First-principles data

With r2SCAN, we obtain for CdSn4Se5 [No. 87] an atomic volume of 27 Å³ per atom.
Calculations on orthorhombic BaSi2 [No. 62] (+0.8% biaxial strain in the (010) plane) with SG4 yield an atomic volume of 28 Å³ per atom. In experiments on unstrained BaSi2 (Pnma), the volume is 29.03 Å³/atom (diffraction).
With r2SCAN, we obtain for Bi3ScAs4O16 [No. 3] an atomic volume of 13 Å³ per atom.
With HSE06, we obtain for HfZr2N [Immm] an atomic volume of 18 Å³ per atom.
With PET-MAD-S 1.6 (machine-learned potential), we obtain for ordered Ta0.5Nb0.5Si0.5Ge0.5 [No. 25] an atomic volume of 16 Å³ per atom.
With HSE06, we obtain for AlWNb [No. 63] an atomic volume of 16 Å³ per atom.
With PBEsol, we obtain for ZnNiRhAl [No. 44] an atomic volume of 12 Å³ per atom.
Calculations on Ga4Sr [No. 139] with PET-MAD-S 1.6 (machine-learned potential) yield an atomic volume of 21 Å³ per atom. When it is measured, the volume is 21.19 Å³/atom (diffraction).
Calculations on VTa2B4 [No. 71] with SevenNet-l3i5 (machine-learned potential) yield an atomic volume of 10 Å³ per atom.
Calculations on Al2GaN3 [No. 164] (at 4 GPa) with LDA yield an atomic volume of 8 Å³ per atom.
Calculations on SnCdPb2S4 [No. 166] with PBEsol yield an atomic volume of 24 Å³ per atom.
With vdW-DF, we obtain for HgAg2GeTe4 [No. 121] an atomic volume of 35 Å³ per atom.
Calculations on PdMoNb [No. 129] (-2% biaxial strain in the (001) plane) with r2SCAN yield an atomic volume of 16 Å³ per atom.
With r²SCAN+D3(BJ), we obtain for ZrTe2S [P21/m] an atomic volume of 27 Å³ per atom.
With PBEsol, we obtain for Na2TiCl6 [P-3m1] (remark: doubtful: two programs disagree under PBEsol) an atomic volume of 26 Å³ per atom.
With SevenNet-l3i5 (machine-learned potential), we obtain for RhMg2 [No. 12] an atomic volume of 17 Å³ per atom.